Calculated properties

| crystal | symmetry | case | method | remark | result | measured |
|---|---|---|---|---|---|---|
| CdTiO3 | Pnma | - | PBEsol | - | computed VBM–CBM gap 2.2 eV | band gap 2.8 eV (powder, diffuse reflectance) |
| CeInLi₂ | P4/mmm | - | PBEsol | - | C13 25.56 GPa; C33 34.91 GPa; C44 32.93 GPa; Poisson's ratio (Voigt–Reuss–Hill average) 0.190; polycrystalline longitudinal sound velocity 3.521 km s⁻¹; v_t (polycrystal) 2.178 km s⁻¹ | - |
| Pt₃S₃Se₇V₂ | P3m1 | - | r2SCAN+D3(BJ) | - | net magnetization 0.2 μB per atom | - |
| BC₂Sc₂ | I4/mmm | +1.5% (001) biaxial strain | PBEsol | - | DOS near E_F (about ±0.2 eV) 0.378 states/eV per atom; energy difference ΔE with respect to the unstrained lattice 5.684 meV atom⁻¹; average in-plane stress (tensile positive) 5.188 GPa | - |
| CuGaMgPt | F4̄3m | - | WC | - | computed VBM–CBM gap 0.0 eV | - |
| Co₃Fe₃Ni | I4mm | (110) plane strained biaxially by +2.4%, remaining dimensions unchanged | r²SCAN | - | computed VBM–CBM gap 0.0 eV | - |
| Ni2Pd4Cu3In3 | P3m1 | at 3 GPa | r²SCAN | doubtful: the average over energy may be far from the value at the Fermi level itself, and can even change the other way | DOS near E_F (about ±0.4 eV) 0.505 states/eV per atom | - |
| Cs2La2OSe3 | P3m1 | - | HSE06 | - | computed VBM–CBM gap 2.4 eV | - |
| Ni5CoCu4Bi2 | Cm | - | r²SCAN | doubtful: it relaxed to a cell whose proportions differ from the given one's by over 8% | net magnetization 0.3 μB per atom | - |
| Nb5MoCo4 | P4/mmm | -1.5% biaxial strain in the (001) plane, other dimensions held | LDA | - | computed VBM–CBM gap 0.0 eV | - |
| Fe₂Ga₄NiY | R3̄m | - | r2SCAN+rVV10 | - | average volume per atom 16 Å3/atom | - |
| ordered ZnTe₀.₄S₀.₂Se₀.₄ | P1 | P1 ordering, 39% unlike pairs | r²SCAN | - | average volume per atom 24 Å3/atom | - |
| IrRu4Ag3 | P3m1 | on the lattice of IrCo4Ag3 | r²SCAN | - | DOS near E_F (about ±0.2 eV) 0.610 states/eV per atom | - |
| ordered InCuHfSe₂.₅S₀.₅ | Pm | - | r²SCAN | - | a-axis length 8.735 angstrom; unit-cell parameter b 3.807 angstrom; c lattice constant 9.251 angstrom; density 6.573 g/cm³; nearest-neighbor distance averaged over all atoms 2.615 angstrom; β (conventional cell) 110.5 deg | - |
| FeO₆Sc₃ | R3̄ | - | r²SCAN | not the ground state | isotropic shear modulus μ (Hill approximation) 82.39 GPa; E_VRH 215.5 GPa; C11 313.2 GPa; C12 117.9 GPa; C13 140.7 GPa; C33 257.3 GPa | - |
| Al₂CGa | P6₃/mmc | - | PBEsol | - | C33 227.1 GPa; C44 21.64 GPa; Poisson's ratio (Voigt–Reuss–Hill average) 0.289 | - |
| FeInMn₆O₂ | Fm3̄m | -1.2% (001) biaxial strain | r²SCAN | - | density 6.507 g/cm³; nearest-neighbor distance averaged over all atoms 2.202 angstrom; smallest first-neighbour distance of indium 2.864 angstrom; longest In–neighbour distance in the first coordination sphere 2.896 angstrom; lattice strain perpendicular to the (001) planes 1.012 % | - |
| TaRuCu3Pt | Cm | Cm order with 42% unlike pairs | BLYP | doubtful: it includes the strain energy of another functional's geometry | formation energy 0.0 eV atom⁻¹ | - |
| Hg3ZnS4 | Amm2 | Ima2 order | BEEF-vdW | doubtful: it includes the strain energy of another functional's geometry | energy relative to the P4̄3m ordering 11.66 meV atom⁻¹ | - |
| CCoLa₂Mg | P4/mmm | at a pressure of 8 GPa | r²SCAN | - | DOS near E_F (about ±0.2 eV) 0.653 states/eV per atom | - |
| CaO₃Pd | P6₃/mmc | at a pressure of 8 GPa | r2SCAN-L | - | reciprocal of the direction-averaged inverse hole effective mass 2.075 m0 | - |
| α-Ga₂O₃ | R3̄c | sheared by +6.75% between the [112̄0] and [11̄00] axes | r²SCAN | - | 50th-percentile optical transition energy 10.61 eV; energy difference ΔE with respect to the unstrained lattice 15.60 meV atom⁻¹; τ 7.588 GPa | - |
| GePtTi | P4/nmm | - | r²SCAN | - | average volume per atom 19 Å3/atom | - |
| Cl₂O₂Pb₂Zn | C2/m | cell parameters taken from Sn₂ZnO₂Cl₂ | HSE06 | - | computed VBM–CBM gap 3.7 eV | - |
| Al₃In₂N₈Y₃ | P2/m | - | DD-RSH-CAM | - | computed VBM–CBM gap 3.1 eV | - |
| Al₂Be₈CoIr | P4̄m2 | uniaxial [100] strain of +1% | r²SCAN | - | c lattice constant 12.03 angstrom; density 5.693 g/cm³; nearest-neighbor distance averaged over all atoms 2.235 angstrom; smallest first-neighbour distance of aluminum 2.458 angstrom; longest Al–neighbour distance in the first coordination sphere 2.653 angstrom; mean ε_trans -0.123 % | - |
| BeCu₂PbSe₄ | I4̄2m | - | r²SCAN | - | density 6.138 g/cm³; nearest-neighbor distance averaged over all atoms 2.350 angstrom; a-axis length 5.671 angstrom; c lattice constant 11.09 angstrom; mean distance between the lead site and the 4 closest atoms 2.750 angstrom | - |
| MnNi₂Sb | Pm3̄m | - | PET-OMat-S (machine-learned potential) | - | formation energy 0.0 eV atom⁻¹ | - |
| Au₄BiHf₄Sb₃ | Fmm2 | - | HSE06+D3(BJ) | - | formation energy -0.3 eV atom⁻¹ | - |
| Hf₂Ir₃MoTi₂ | I4̄m2 | +0.5% (001) biaxial strain | r²SCAN | - | lattice strain perpendicular to the (001) planes -0.353 % | - |
| HfZr3O8 | P-4m2 | - | MACE-MPA-0+D3(BJ) (machine-learned potential) | - | average volume per atom 11 Å3/atom | - |
| Co2PdPtFe8 | C2/m | - | LDA | doubtful: it includes the strain energy of another functional's geometry | formation energy 0.1 eV atom⁻¹ | - |